compound; space group; method; formation energy per atom [eV atom⁻¹]; experiment
gallium(II) selenide; Fm3̄m, No. 225; OFR2; -0.39; GaSe (P-6m2): formation enthalpy = -159 kJ/mol (298 K)
AsNb₃; Pm3̄n, No. 223; PET-OMat-S (machine-learned potential); -0.31; -
V2Ni5Pd; I4/mmm; PBEsol; -0.15; -
ordered Ca₂SiSe₀.₅S₃.₅; Pm, No. 6; PBEsol; -1.53; -